Computed values

Within PBEsol, the (001) surface plane of Au-Ga compound AuGa (Pnma, No. 62) (12.6 Å film) (remark: doubtful) is found to have a density of states N(E) averaged over approximately EF ± 0.2 eV of 0.333 states/eV per atom. When LiCuO (I4/mmm) is measured, the formation enthalpy is -391.1 kJ/mol (powder, 298 K, HCl solution calorimetry at room temperature). Within MACE-MPA-0 (machine-learned potential), lithium copper oxide (LiCuO) (I4/mmm, No. 139) is found to have a formation energy per atom of -1.3 eV atom⁻¹. Within PBEsol, a neutral O vacancy (site 2 of 3) in CaV2O6 (C2/m) (27-atom cell) is found to have a mean outward displacement of first-shell atoms from the defect site of 0.143 Å and a maximum host-atom displacement of 0.314 Å. When WSi2 (I4/mmm) is measured, the work function is 4.62 eV. Within PBEsol, the (001) surface plane of tetragonal tungsten disilicide (I4/mmm, No. 139) (3.9 Å film) is found to have an E_vac − EF of 4.6 eV. barium cobalt arsenide (BaCo2As2) (I4/mmm, No. 139) was studied in r2SCAN+rVV10, where its net magnetization equals 0.2 Bohr magnetons per atom. Within r²SCAN, RuCo (P3m1) is found to have a density of states N(E) averaged over approximately EF ± 0.4 eV of 1.033 states/eV per atom, a spin polarisation near the Fermi level of -10.81 % and a highest spin magnetic moment among all atomic sites of 1.914 μB. titanium tantalum niobium nitride (TiTaNb2N4) (P3m1, No. 156) was studied in r2SCAN+SOC, where its density of states N(E) averaged over approximately EF ± 0.4 eV equals 0.292 states/eV per atom. Measurements on bulk CuSbS2 (Pnma) find a smallest direct gap of 1.45 eV (powder, diffuse reflectance). Within r2SCAN+D3(BJ), the (100) surface plane of chalcostibite copper antimony disulfide (9.2 Å film) is found to have a theoretical minimum direct energy gap of 0.453 eV.